Simulation summary

r2SCAN+rVV10 run on LiGdHg₇Zn₇Se₈S₈ [Cm] finished: bulk modulus = 59 GPa
r2SCAN meta-GGA run on Na₂SrIn₂O₅ (sodium strontium indium oxide) [C2/m] finished: net magnetic moment = 0.00 μB per atom
r2SCANh run on PbGe51 [P1] finished: calculated band gap = 0.76 eV
r2SCAN meta-GGA run on V₂Hg₂C (vanadium mercury carbide) [P3̄m1] finished: volume = 14.9 Å³ per atom
HSE06 hybrid DFT run on Sr₂Fe₂O₅ (strontium iron oxide) [Ima2] finished: calculated band gap = 3.25 eV [lab value: Sr2Fe2O5 (Ima2): band gap 2.0 eV (film, optical transmission edge)]
r2SCAN meta-GGA run on Na₆LaSb₃ (sodium lanthanum antimonide) [R3̄m] finished: shear modulus = 19 GPa, Young's modulus = 48 GPa
r2SCAN meta-GGA run on tantalum disilicide (TaSi₂) [Fddd] finished: net magnetic moment = 0.00 μB per atom
r2SCAN+rVV10 run on CsRh2Sb2 [I4/mmm] finished: formation energy = -0.56 eV per atom
r2SCAN meta-GGA run on zinc arsenate (Zn₃(AsO₄)₂) [P2₁/c] finished: bulk modulus = 74 GPa
HSE06 hybrid DFT run on CuZn₁₄Ga₃Al₆TaV₇N₃₂ [P1] finished: calculated band gap = 2.15 eV
r2SCAN+U run on CaMnGaO4 [Pmc21] finished: density = 5.14 g/cm³, energy above competing phases = 53 meV/atom
r2SCAN meta-GGA run on Sc₂ZrSiO₄(AsO₄)₂ [Imma] finished: formation energy = -2.76 eV per atom
r2SCAN meta-GGA run on HfTa₂C₂ (hafnium tantalum carbide) [Immm], (010) surface finished: work function = 3.88 eV
r2SCAN meta-GGA run on Co₃Si (cobalt silicide) [Cmcm], (010) surface finished: work function = 4.66 eV
the study of adsorption in HSE06+D4 (starting from r2SCAN's structures) run on La₂Gd₄O₉ (lanthanum gadolinium oxide) [C2/m], (201̄) surface, slab: large finished: adsorption energy of OH by HSE06+D4 = 1.60 eV
r2SCAN meta-GGA run on LiCeZn₇Co₁₅S₃₂ [R3m] finished: calculated band gap = 0.86 eV
derived from HSE06, and from the study of self-trapping (r2SCAN, with the carrier's self-interaction removed), with any spin-orbit correction run on Na₁₄LiCuSi₁₆O₁₆N₁₆ [P1] finished: calculated band gap, with any spin-orbit shift, less the depth of the self-trapped hole's level = 1.73 eV
r2SCAN+U+rVV10 run on Li2V4O11 [C2/m] finished: formation energy = -2.30 eV per atom
r2SCAN meta-GGA run on MgZn₂N₂ (magnesium zinc nitride) [P3̄m1] finished: formation energy = -0.32 eV per atom
r2SCAN meta-GGA run on SrNi7In6 [Ibam], no spin finished: density = 8.36 g/cm³, cohesive energy = 3.67 eV/atom, states at Fermi level = 0.737 per eV per atom
r2SCAN meta-GGA run on Zn₄Be₃Si₃O₁₃ [P4̄3n] finished: net magnetic moment = 0.00 μB per atom
r2SCAN+U run on CaGd₁₅Ti₁₅SiO₄₈ [P1] finished: net magnetic moment = 1.12 μB per atom
r2SCAN meta-GGA run on W₄Mo₃Sb₄S₁₄ [P3̄] finished: density = 5.60 g/cm³, energy above competing phases = 11 meV/atom, cohesive energy = 4.77 eV/atom
r2SCAN meta-GGA run on Sr₃AgAsO₆ [R3̄c], (101̄1) surface (remark: may be polar) finished: surface energy = 1.05 J/m²
HSE06 hybrid DFT run on La₂AlP₃ (lanthanum aluminum phosphide) [Pnma] finished: calculated band gap = 0.21 eV
HSE06 hybrid DFT run on In₄P₃N₉ [P2₁] finished: formation energy = -0.16 eV per atom
HSE06 hybrid DFT run on Ba₂SF₂ [P3̄m1] finished: calculated least direct gap = 4.61 eV, calculated band gap with spin-orbit coupling = 4.40 eV
r2SCAN meta-GGA run on BaCaSc6Au8Ge8 [P3], (0001) surface finished: surface energy = 0.77 J/m²
r2SCAN meta-GGA run on CoIrSi₂ (cobalt iridium silicide) [P2₁/m], (101) surface, spin-restricted finished: surface energy = 2.16 J/m²
r2SCAN+rVV10 run on KLiO [P4/nmm], (001) surface finished: semilocal ionisation energy = 1.49 eV, semilocal electron affinity = -2.65 eV
r2SCANh run on Ruddlesden-Popper Sr2TiO4 [I4/mmm] finished: volume = 13.5 Å³ per atom [lab value: volume 13.58 Å³/atom (diffraction)]
r2SCAN+rVV10 run on Ag₁₆Cd₇Mn₂Sn₇Te₂₄S₆I₂ [Cm] finished: volume = 31.3 Å³ per atom